DFT results

compound	symmetry	case	functional	remark	result	experiment
ZnBi2S4	-	sheet	DFT-PBEsol	-	nearest-neighbor distance averaged over all atoms 2.643 Å; height difference Δz between the highest and lowest atoms 9.418 Å; cell parameter a 3.877 Å; average Zn-site bond length (6 nearest neighbors) 2.581 Å	-
AuCuSn8	C222	+1.6% uniaxial strain along [010]	DFT-PBEsol	doubtful	electronic density of states near the Fermi level (within about 0.2 eV) 0.481 states/eV per atom	-
zinc-blende AlAs	F-43m, No. 216	-	optB88-vdW	-	ν (Hill average) 0.242; theoretical Vickers hardness (H_v, empirical model) 6.303 GPa; polycrystalline longitudinal elastic wave velocity v_l 5.842 km s⁻¹; v_t (polycrystal) 3.407 km s⁻¹; elastic-constant Debye temperature T_D 392.6 K	Poisson's ratio = 0.27, Vickers hardness = 5 GPa (zincblende), longitudinal speed of sound = 5.7 km/s (approximate, derived from GaAs/AlAs superlattice line frequencies with elastic model, along growth axis, Raman folded acoustic phonons), Debye temperature = 417 K (sphalerite)
Sr4IrCrO8	Cmmm	-	PBE+U	-	cell parameter a 5.543 Å; b 12.76 Å; c-axis lattice parameter 5.542 Å	-
ScInZn3O6	R3m, No. 160	-	MACE-MPA-0+D3(BJ) (machine-learned potential)	-	C44 42.26 GPa; ν (Hill average) 0.354; polycrystalline longitudinal elastic wave velocity v_l 6.084 km s⁻¹; v_t (polycrystal) 2.893 km s⁻¹; elastic-constant Debye temperature T_D 414.9 K	-
TiSrO3	R3m, No. 160	-	DFT-r2SCAN	-	V/N 12.0 Å³ per atom	TiSrO3 (Pm-3m): volume = 11.91 Å³/atom (diffraction)
TaBiCa2O6	P4/mmm, No. 123	-	DFT-PBEsol	-	V/N 14.9 Å³ per atom	-
NaZnF3	Pnma	-1.5% biaxial strain in the (001) plane	DFT-PBEsol	-	ΔE vs. the undeformed cell 2.594 meV atom⁻¹; direction-averaged in-plane stress σ_ip (positive for tension) -2.002 GPa	-
Be4CdS3Se2	R3m, No. 160	-	PET-MAD-S 1.6 (machine-learned potential)	-	lowest zone-center optical phonon frequency (negative if imaginary) 45.75 1/cm	-
Mg2C	Fm-3m, No. 225	uniaxial strain ∥ [001]: -3.6%, transverse dimensions constant	DFT-PBEsol	-	calculated E_g^dir 1.619 eV	-
hexagonal LiO	P63/mmc	-	DFT-PBEsol	-	cell parameter a 3.125 Å; c-axis lattice parameter 7.558 Å; mass density 2.383 g cm⁻³; nearest-neighbor distance averaged over all atoms 1.787 Å; minimum first-shell distance around O 1.531 Å; d_max from O to its first coordination shell 1.531 Å	a = 3.142, c = 7.65 Å (experimental geometry quoted from Föppl), density = 2.31 g/cm³ (hexagonal, 298 K)
YLaO3	P3m1, No. 156	biaxially strained by -1.5% in the (10-10) plane, cell otherwise fixed	HSE06@PBE	-	calculated E_g 5.90 eV	-